Compound; Symmetry; experiment; Method; Result
tetragonal Li2WSe4; I-4, No. 82; -; r2SCAN+rVV10; total magnetic moment per atom 0.00 μB/atom
hexagonal Ba3PbO; P63/mmc, No. 194; -; r2SCAN; heat of formation -1.58 eV atom⁻¹
orthorhombic LiTmMgS3; Imm2, No. 44; -; r2SCAN+rVV10; "G 48 GPa; Young's modulus E 116 GPa"
monoclinic TiAl5; P2/m, No. 10; -; r2SCAN; "theoretical density 3.18 g/cc; cohesive energy 3.99 eV atom⁻¹; N(E_F) 0.423 per eV per atom"
spinel ZnIn2S4; -; ZnIn2S4 (hexagonal, P63mc): band gap 2.5 eV (powder, 300 K, UV-Vis diffuse reflectance); HSE06; calculated minimum direct band gap 2.56 eV
monoclinic AgCuZn2Au2Si2Te8; P2, No. 3; -; HSE06; calculated electronic band gap 1.06 eV
tetragonal Ta2CN(001); P4/mmm, No. 123; -; r2SCAN; surface energy 1.48 J/m2
tetragonal Ni2Pd3; I4/mmm, No. 139; -; r2SCAN; total magnetic moment per atom 0.58 μB/atom